Calculated properties

Q: What does r2SCAN meta-GGA give for tetragonal SbB5As4O20 in I-4?
A: The heat of formation is -1.80 eV atom⁻¹.

Task: estimate the r2SCAN meta-GGA result for monoclinic PtGe3O8 in C2/m.
Answer: elastic shear modulus 131 GPa and Young's modulus 335 GPa

Task: estimate the HSE06 hybrid DFT result for rhombohedral KNdTe2 in R-3m (remark: 4f levels left out).
Answer: computed energy band gap 1.93 eV

Q: What does r2SCAN meta-GGA give for tetragonal Hf5Os6Ga2 in I4/mmm?
A: The mean atomic volume is 16.4 Å3/atom.

Task: estimate the r2SCAN meta-GGA result for tetragonal ScCo2NiB in P4/mmm.
Answer: ρ_calc 6.63 g/cm³, energy above the lowest-energy combination of other phases 83 meV atom⁻¹ and N(E_F) 0.13 per eV per atom

Q: What does r2SCAN meta-GGA give for orthorhombic Sm2ReBC in Pnma (remark: 4f moments left out)?
A: The magnetization M is 0.00 μB/atom.

Task: estimate the r²SCAN+rVV10 result for the (10-10) surface of hexagonal ZnBe3Te4 in P63mc.
Answer: E_vac − E_VBM 5.39 eV

Q: What does r2SCAN meta-GGA give for cubic CaF2 in Fm-3m?
A: The mean atomic volume is 13.4 Å3/atom.
Experiment gives it a volume of 13.59 Å³/atom (diffraction).